DFT results

| compound | symmetry | observed | functional | remark | energy of formation [eV/atom] |
|---|---|---|---|---|---|
| CdMg₂O₃ | Cmcm, No. 63 | - | AM05 | doubtful: it includes the strain energy of another functional's geometry | -2.11 |
| TlScS₂ | R-3m, No. 166 | - | HSE06 hybrid DFT | doubtful: it includes the strain energy of another functional's geometry | -1.52 |
| V₂Rb₂Br₅Cl | Amm2, No. 38 | - | r2SCAN meta-GGA | not the ground state | -1.74 |
| Al3Zr | P4/mmm | Al3Zr (D023 tetragonal (tI16), I4/mmm): formation enthalpy = -206.4 kJ/mol (298 K, solution calorimetry in liquid Al) | DFT-LDA | - | -0.17 |
| Ru₃MoSi₄ | R3, No. 146 | - | DFT-LDA | - | -0.59 |
| WNb₂C₂ | R3m, No. 160 | - | OFR2 | - | -0.47 |
| MoWTaHf | Pmmm, No. 47 | - | PET-MAD-S 1.6 (machine-learned potential) | - | -0.02 |
| RhZr₂Hf | P4/mmm, No. 123 | - | SevenNet-0 (machine-learned potential) | - | -0.39 |
| Ag2ZnGeS4 | I-42m | Ag2ZnGeS4 (phase not stated): formation enthalpy = -449.2 kJ/mol, or -0.582 eV/atom (298.15 K, from equilibrium with GeS, GeS2 and ZnS, extrapolated from about 500 K, EMF of galvanic cells) | r²SCAN+SOC | - | -0.47 |
| AlSb | - | formation enthalpy = -50.2 kJ/mol (cubic, 298 K) | RPA@r²SCAN | - | -0.33 |
| barium monoferrite (Fe₂BaS₄) | - | - | MS-PBEl | doubtful: it includes the strain energy of another functional's geometry | -0.94 |
| Rh₂BaSb₂ | I4/mmm, No. 139 | - | HSE06 hybrid DFT | - | -0.85 |